DFT results

We ran DFT (PBE) on fluorite-type PtGa2 (Fm-3m) (-0.8% biaxial strain in the (001) plane) and found that its cell volume per atom is 18.0 Å^3/atom. When unstrained PtGa2 (Fm-3m) is measured, the volume is 17.21 Å³/atom (diffraction).

We ran vdW-DF-cx on the Mn-Fe-Ni compound MnFe2Ni9 (Cmmm) and found that its D(E) averaged from about 0.4 eV below to about 0.4 eV above E_F is 0.841 states/eV per atom, its spin polarization near the Fermi level is -36.99 % and its highest spin magnetic moment among all atomic sites is 3.329 Bohr magnetons.

When the strontium lead hafnium oxide SrPbHf2O6 (Pmm2) (-1.5% biaxial strain in the (001) plane) is calculated with DFT (PBE), the d_max from Sr to its first coordination shell is 3.224 Å and the strain perpendicular to the (001) plane is 1.503 %.

When the Mo-Pt compound MoPt9 (P-6m2) is calculated with PET-MAD-S 1.6 (machine-learned potential), the cell volume per atom is 15.5 Å^3/atom.

We ran DFT (PBEsol) on the potassium zinc telluride K2Zn3Te4 (P-43m) (at 1 GPa) and found that its lattice parameter a is 6.739 Å, its D_calc is 4.257 g/cc, its average nearest-neighbor distance is 2.882 Å and its average of the 4 shortest interatomic distances from the Zn site is 2.897 Å.

When HgZnSSe (P3m1) (-0.5% biaxial strain in the (11-20) plane) is calculated with PET-MAD-S 1.6 (machine-learned potential), the cell volume per atom is 24.2 Å^3/atom.

We ran SCAN on the indium aluminum antimonide InAlSb2 (R3m) (+1.5% biaxial strain in the (0001) plane, other dimensions held) and found that its reciprocal of the direction-averaged inverse hole effective mass is 0.068 m0, its E(ε) − E(0) is 4.778 meV per atom and its mean biaxial stress (tension positive) is 1.711 GPa.

When FeGeSSe (Pmc21) is calculated with revPBE (remark: not the ground state), the D(E) averaged from about 0.4 eV below to about 0.4 eV above E_F is 0.806 states/eV per atom, the spin polarization near the Fermi level is -64.19 % and the highest spin magnetic moment among all atomic sites is 3.101 Bohr magnetons.

When cubic CsPbF3 (Pm-3m) is calculated with r2SCAN+D3(BJ), the m_e* is 0.43 m0.

When the tungsten molybdenum oxide WMoO6 (P4/mmm) is calculated with SevenNet-0 (machine-learned potential), the elastic constant C44 is 57.03 GPa, the ν (Hill average) is 0.282, the v_L (polycrystal) is 8.157 km s⁻¹, the isotropic aggregate V_S is 4.493 km s⁻¹ and the elastic Debye temperature θ_D is 613.6 K.

We ran PET-OMAD-S (machine-learned potential) on In3Al2P2Sb3 (Imm2) and found that its bulk modulus B is 54 GPa.

When B3Al2Sb5 (C2) is calculated with DFT (PBE), the reciprocal of the direction-averaged inverse hole effective mass is 0.177 m0.